First-principles data

With PBEsol, we obtain for W₂Co₃PtNi₂ in Pmm2, #25 (+1.5% uniaxial strain along [001]) a mean atomic volume of 12 Å³ per atom. With r²SCAN+D3(BJ), we obtain for C₈H₈Br₄ in P2₁/c, #14 (at 1.5 GPa) a mean atomic volume of 12 Å³ per atom. Experiment gives C8H8Br4 (P21/c) at ambient pressure a volume of 13.40 Å³/atom (173 K, diffraction). With r2SCAN, we obtain for anti-CdI2-type Ti₂O in P-3m1, #164 a mean atomic volume of 12 Å³ per atom. Calculations on Sr₂TiBiSe₆ in R-3, #148 with r2SCAN yield a mean atomic volume of 28 Å³ per atom. Calculations on C₂N₂Se₃ in Pnma, #62 (at 2 GPa) with r²SCAN+D4 yield a mean atomic volume of 19 Å³ per atom. In the lab, C2N2Se3 (Pnma) at ambient pressure shows a volume of 21.99 Å³/atom (diffraction). With MACE-MPA-0+D3(BJ) (machine-learned potential), we obtain for CrO2Cl2 in P21 (at 0.5 GPa) a mean atomic volume of 21 Å³ per atom. Calculations on La₂FePdGe₄ in Amm2, #38 (no spin) with r2SCAN yield a mean atomic volume of 20 Å³ per atom. With r2SCAN, we obtain for Ba₃Sn₂GeF₁₈ in R32, #155 a mean atomic volume of 17 Å³ per atom. Calculations on CuGeF₄ in C2/c, #15 (at 3 GPa) with r2SCAN yield a mean atomic volume of 13 Å³ per atom. With r2SCAN, we obtain for PtIrNiSi₃ in Pm, #6 a mean atomic volume of 13 Å³ per atom. Calculations on Cu₂ZnSnSe₂Te₂ in P1, #1 with PBEsol yield a mean atomic volume of 25 Å³ per atom. Calculations on Ga2Al4N3P3 in P3m1 with r2SCAN yield a mean atomic volume of 15 Å³ per atom. Calculations on RhAgCuAl₅ in P3m1, #156 with MACE-MPA-0 (machine-learned potential) yield a mean atomic volume of 16 Å³ per atom. With GFN1-xTB (tight binding), we obtain for InB₃N₄ in Amm2, #38 (remark: doubtful: it relaxed to a cell whose proportions differ from the given one's by over 8%) a mean atomic volume of 12 Å³ per atom. Calculations on Hf₃In₂ in R-3m, #166 (at 1 GPa) with rSCAN yield a mean atomic volume of 21 Å³ per atom. Calculations on Pd2InPb3 in Fmm2 with r2SCAN yield a mean atomic volume of 23 Å³ per atom.